| Crystal | Symmetry | System | Theory | Remark | Result | experimental value |
|---|---|---|---|---|---|---|
| As4SO3 | P1 | - | r2SCAN+D3(BJ) | - | orientationally averaged effective hole mass (harmonic average) 0.743 m₀; Voigt–Reuss–Hill shear modulus 13.91 GPa; Hill-averaged Young's modulus 35.17 GPa; frequency of the highest optical mode at Γ in the computed cell 626.1 cm-1; Poisson's ratio from the Hill-averaged bulk and shear moduli 0.265 | - |
| chromium silicon telluride | R-3 | - | r2SCAN+D3(BJ) | - | calculated maximum bandgap in the neighbourhood of the Fermi energy 0.605 eV; calculated gap between the highest occupied and lowest unoccupied levels 0.605 eV | band gap 0.4 eV (layered rhombohedral R-3, single crystal, 300 K, UV-visible absorption) |
| CoIrSc2 | P4/mmm | Ti_{Sc}, 1/16 substitution | DFT (PBEsol) | - | density of states within about 0.4 eV of the Fermi energy 0.423 states/eV per atom; spin polarization near EF 17.71 %; net spin magnetic moment per cell 2.423 μB; maximum site-projected spin moment 0.530 μB | - |
| Pb3Mg2Se3TeS | Imm2 | - | r2SCAN meta-GGA | - | orientationally averaged effective hole mass (harmonic average) 0.182 m₀; median of the optical transition energies 3.377 eV | - |
| PdMoHf2 | Fm-3m | - | r2SCAN+SOC | - | density of states within about 0.4 eV of the Fermi energy 0.465 states/eV per atom | - |
| In3Pd12Hf | P4/mmm | Li_{Pd} (site 2 of 5), 1/24 substitution | HSE06 hybrid DFT | doubtful: it includes the strain energy of another functional's geometry | substitutional energy -0.5 eV | - |
| TlRb5Cl2Br4 | Cm | - | DFT (PBEsol) | - | CBM effective mass 0.60 m₀ | - |
| Rh3La2Ge | R-3m | As_{Ge}, 1/4 substitution | r2SCAN meta-GGA | - | density of states within about 0.4 eV of the Fermi energy 0.509 states/eV per atom | - |
| CaSb2F12 | C2 | atomically thin sheet, number of layers: 2 | r2SCAN+D4 | - | E_vac − E_CBM 5.4 eV | - |
| AlInS2(010) | Ima2 | 9.0-Å-thick slab | r2SCAN meta-GGA | - | γ_surf 0.3 J m⁻² | - |
| chalcopyrite zinc tin phosphide | I-42d | F_{P}, 1/16 substitution | DFT-LDA | doubtful: it includes the strain energy of another functional's geometry | substitutional energy -2.3 eV | - |
| ZrMgK2SeS3 | Pm | - | r2SCAN meta-GGA | - | formation enthalpy -1.7 eV atom⁻¹ | - |
| In2SeS | Pmn21 | atomically thin sheet, 1 ML | TASK | - | E_vac − E_CBM 3.7 eV | - |
| AgDyTe2(001) | P-421m | 4.7-Å-thick slab | HSE06 hybrid DFT | doubtful | E_vac − E_CBM 3.7 eV | - |
| Li3Ag3Au5 | Cm | - | r2SCAN meta-GGA | - | Au–neighbour distance averaged over the 12 closest atoms 2.855 Å; Ag–neighbour distance averaged over the 12 closest atoms 2.857 Å | - |
| Fe4GaAl5 | P4/mmm | (110) surface, 4.1 Å film | HSE06 hybrid DFT | doubtful | E_vac − EF 4.3 eV | - |